Simulation summary

W [Pm-3n] / EAM (force field) (remark: without LO-TO splitting) / top optical phonon: 183 cm⁻¹
BeHgS2 [P-4m2] / PET-MAD-S 1.6+D3(BJ) (machine-learned potential) (remark: without LO-TO splitting) / top optical phonon: 555 cm⁻¹
BaNbNO2 [P4mm] / PBEsol (remark: without LO-TO splitting) / top optical phonon: 752 cm⁻¹
TaS2 [R-3m], uniaxially strained by -2.4% along [1-100] / optPBE-vdW (remark: without LO-TO splitting) / top optical phonon: 365 cm⁻¹ [expt.: unstrained TaS2 (2H, P63/mmc): highest zone-centre phonon = 404 cm⁻¹ (single crystal, 300 K, Raman spectroscopy)]
Na6OTe2 [P-3m1] / SevenNet-l3i5 (machine-learned potential) (remark: without LO-TO splitting) / top optical phonon: 370 cm⁻¹
Li3ScBi2 [P-3m1], lattice fixed to that of Li3TbBi2 / PBEsol (remark: without LO-TO splitting) / top optical phonon: 359 cm⁻¹
TaMo8 [I4/mmm], +0.75% shear strain between [001] and [100] / r²SCAN (remark: without LO-TO splitting) / top optical phonon: 279 cm⁻¹
FeCoNi2 [P4/mmm], +1% isotropic strain within the (001) plane / PBEsol (remark: without LO-TO splitting) / top optical phonon: 281 cm⁻¹
Mg4SSe2Te [P-4m2] / PET-OMAD-S (machine-learned potential) (remark: without LO-TO splitting) / top optical phonon: 324 cm⁻¹
ScInS3 [Cmc21] / PET-OMat-S+D3(BJ) (machine-learned potential) (remark: without LO-TO splitting) / top optical phonon: 363 cm⁻¹
ordered Ga0.25Al0.75P0.75Sb0.25 [Cm], uniaxially strained by -1% along [010] / HSE06 (remark: without LO-TO splitting) / top optical phonon: 429 cm⁻¹
MnCo2Pd [P4mm], at 9 GPa / PBEsol (remark: without LO-TO splitting) / top optical phonon: 289 cm⁻¹
Ba2PtAu [Amm2], at a pressure of 6 GPa / HSE12s (remark: without LO-TO splitting) / top optical phonon: 125 cm⁻¹
NbAs2 [C2/m], biaxially strained by +1.5% in the (001) plane, cell otherwise fixed / optPBE-vdW (remark: without LO-TO splitting) / top optical phonon: 262 cm⁻¹ [expt.: unstrained NbAs2 (monoclinic, C2/m): highest zone-centre phonon = 300 cm⁻¹ (single crystal, 10 K, polarized Raman scattering)]
Ga2AlP2As [P-3m1], at 6 GPa / PBEsol (remark: without LO-TO splitting) / top optical phonon: 306 cm⁻¹
PtPd2 [P-3m1], +3% biaxial strain in the (0001) plane / optB88-vdW (remark: without LO-TO splitting) / top optical phonon: 194 cm⁻¹